Computed values

4H-ZnS, +1.6% (10-10) biaxial strain by PBEsol -> electron band mass 0.17 m_0; vs experiment: unstrained ZnS (phase not stated): electron mass = 0.28 m_e (300 K)
ZrHf2S6 (space group P-3m1) by rev-vdW-DF2 -> E_form -1.72 eV atom⁻¹
PbFCl-type LaOCl, -3% (001) biaxial strain by PBE -> lattice strain Δd/d_0 of the (001) planes 4.571 %
HfNbCSi (space group R3m) by SevenNet-l3i5 (machine-learned potential) -> E_form -0.71 eV atom⁻¹
NaAuCl2 (space group P3m1) by MACE-MPA-0 (machine-learned potential) -> atomic volume 28.8 Å³/atom
In4Se3S (space group P3m1) by PBE+D3(BJ) -> elastic modulus C13 14.56 GPa, elastic modulus C33 36.89 GPa, elastic modulus C44 11.16 GPa, isotropic Poisson ratio (VRH) 0.270
Al3PAs2 (space group Imm2), -1.5% uniaxial strain along [010] by HSE06@PBE -> calculated bandgap 2.00 eV
Li2BiNbO6 (space group R3) by GW (G0W0@PBEsol) -> calculated bandgap 2.38 eV
Ag (space group Fm-3m) by PBE -> incompressibility 102 GPa; vs experiment: bulk modulus = 103.8 GPa (300 K, adiabatic)
Pb2MgMoO6 (space group C2/m) by LAK (remark: doubtful: it includes the strain energy of another functional's geometry) -> E_form -2.09 eV atom⁻¹
SrFeCrF7 (space group C2/c) by PBE+U -> atomic volume 13.2 Å³/atom
AgCuSn (space group P3m1) by LDA -> calculated bandgap 0.00 eV
GeHfCSn (space group P3m1) by rev-vdW-DF2 -> calculated bandgap 0.00 eV
WSe3 (space group P4/ncc) by revTPSS -> electron band mass 0.40 m_0
NaLaCu10 (space group P6/mmm) by PBE (remark: doubtful: it includes the strain energy of another functional's geometry) -> E_form -0.03 eV atom⁻¹
VTeSe, sheet by MACE-MPA-0 (machine-learned potential) -> minimum optical phonon frequency ω_min at the Γ point (imaginary modes negative) 95.45 1/cm
IrZn (space group P6_3/mmc), same cell size and shape as IrSn by r2SCAN (remark: doubtful) -> density of states within about 0.2 eV of the Fermi energy 1.280 states/eV per atom, average band velocity magnitude at E_F 3.323 10⁵ m/s
BaPbZr2O6 (space group Pmm2), +1.6% strain applied along the [001] axis by LAK (remark: doubtful) -> hole effective mass (harmonic mean over directions) 1.855 m_0
CrZrCN (space group Cm) by MACE-MPA-0 (machine-learned potential) -> elastic-constant Debye temperature T_D 597.2 K
Te (space group C2/m) by LDA -> incompressibility 61 GPa; vs experiment: Te (P3121): bulk modulus = 23 GPa (measurement temperature between 1 and 300 K)
alpha-Cr by PBEsol -> density of states within about 0.2 eV of the Fermi energy 0.688 states/eV per atom, average band velocity magnitude at E_F 5.371 10⁵ m/s, isotropic shear modulus μ (Hill approximation) 130.6 GPa, Young's modulus (Voigt–Reuss–Hill average) 339.9 GPa, elastic modulus C11 533.3 GPa, elastic modulus C12 160.6 GPa; vs experiment: shear modulus = 115.4 GPa, Young's modulus = 268 GPa, C11 = 339.8 GPa (bcc, 298 K), C12 = 67.8 GPa (bcc, single crystal, 298 K)
B2 AlCo by PBEsol -> ρ 6.345 g/cm³, average nearest-neighbor distance 2.444 angstrom, unit-cell edge length a 2.823 angstrom, average Al-site bond length (8 nearest neighbors) 2.444 angstrom; vs experiment: density = 6.14 g/cm³ (B2, from lattice parameters), a = 2.854 Å (β)
Au2Cl3 (space group R-3c) by PBE+D3(BJ) (remark: doubtful: it includes the strain energy of another functional's geometry) -> E_form -0.06 eV atom⁻¹
dhcp Al (space group P63/mmc), +3% biaxial strain in the (0001) plane, other dimensions held by PBEsol (remark: without LO-TO splitting) -> highest optical phonon frequency at Γ 307 1/cm